Computed values

r2SCAN gives selenium incorporated on the nitrogen sublattice (Se_{N}) (site 7 of 8) in GeSi5N8 [Pm, no. 6] (sublattice concentration 1/16) (remark: doubtful) a ΔE_sub of 6.51 eV.
HSE06@PBE predicts that a rutile SnO2(001) slab (thickness t = 9.6 Å) has an EA of 5.73 eV. Experimentally, SnO2 (P42/mnm) has an electron affinity of 4.8 eV.
LDA predicts that a Ga2AlN3(11-20) slab [P3m1, no. 156] (thickness t = 4.7 Å) (remark: doubtful: it includes the strain energy of another functional's geometry) has a surface energy σ of 2.46 J m-2.
r²SCAN+rVV10 predicts that BaPbCaWO6 [I-4, no. 82] has an E_f of -2.67 eV/atom.
PW91 gives the (11-20) surface of Ga2AlP2As [P3m1] (7.8 Å film) an ionisation energy of 5.24 eV.
PET-OMat-S (machine-learned potential) predicts that wurtzite ZnTe has an average volume per atom of 29.6 Å³ per atom. When ZnTe (P63mc) is measured, the volume is 27.59 Å³/atom (diffraction).
LDA predicts that a BiSeI(010) slab [Pnma, no. 62] (thickness t = 6.3 Å) has an EA of 4.46 eV. Measurements on BiSeI (Pnma) find an electron affinity of 4.1 eV (film, UPS ionisation energy minus the measured optical gap).
PBEsol predicts that a neutral indium monovacancy (V_{In}) in In2GaAlO6 [P-6m2, no. 187] (30-site supercell) has a total spin moment per cell of 3 μB and a highest spin magnetic moment among all atomic sites of 0.297 μB.
PBE predicts that the (100) surface of FeB-type HfSi [Pnma] (6.9 Å film) has a surface energy σ of 2.39 J m-2.
PBEsol predicts that a WMoSi4(110) slab [P4/mmm, no. 123] (thickness t = 9.0 Å) has a near-Fermi-level density of states (DOS, window half-width ≈ 0.2 eV) of 0.455 states/eV per atom.
r2SCAN predicts that TaNbV2O10 [Pm, no. 6] (remark: doubtful) has an electron effective mass m* of 1.49 m₀.
PBEsol predicts that SrHfBi4Sb2 [P-4m2, no. 115] has a volumetric mass density of 9.893 g/cm3, a mean nearest-neighbour distance of 3.246 angstrom, a unit-cell edge length a of 5.210 angstrom, a c of 8.321 angstrom, a mean nearest-neighbour (NN) distance of bismuth for a coordination number of 8 of 3.337 angstrom and a mean nearest-neighbour (NN) distance of antimony for a coordination number of 8 of 3.342 angstrom.